- AgMgBi (space group #12): MACE-MPA-0 (machine-learned potential) formation energy -0.07 eV/atom
- RbCd4P2Bi (space group R-3m): DFT-r2SCAN formation energy -0.24 eV/atom
- Ba2SrIn2As2P2 (space group Cm): r²SCAN+D3(BJ)-ATM+SOC (remark: doubtful: it includes the strain energy of another functional's geometry) formation energy -1.03 eV/atom
- Ga4AlP5 (space group #160): PET-MAD-S 1.6+D3(BJ) (machine-learned potential) formation energy -0.56 eV/atom
- Al4CO4 (space group Cmc21): DFT (LDA) formation energy -2.57 eV/atom; vs lab value: formation enthalpy -2303 kJ/mol, or -2.652 eV/atom (powder, 298.15 K, vapour pressure measurements)
- Hf3Ru6In2Ga (space group Immm): BEEF-vdW formation energy -0.47 eV/atom
- NbMo2CrO6 (space group #146): DFT-r2SCAN (remark: doubtful) formation energy -2.08 eV/atom
- MgSn2ZnSe4 (space group #111): DFT (LDA) (remark: doubtful: it includes the strain energy of another functional's geometry) formation energy -0.43 eV/atom
- Ca2PtSn (space group #123): r²SCAN+SOC formation energy -0.78 eV/atom
- HgZn3STe3 (space group #160): DFT (LDA) formation energy -0.39 eV/atom
- NbCuSn (space group #194): r²SCAN-L formation energy 0.04 eV/atom
- InGaAl3N5 (space group #44): DFT-PBEsol formation energy -0.95 eV/atom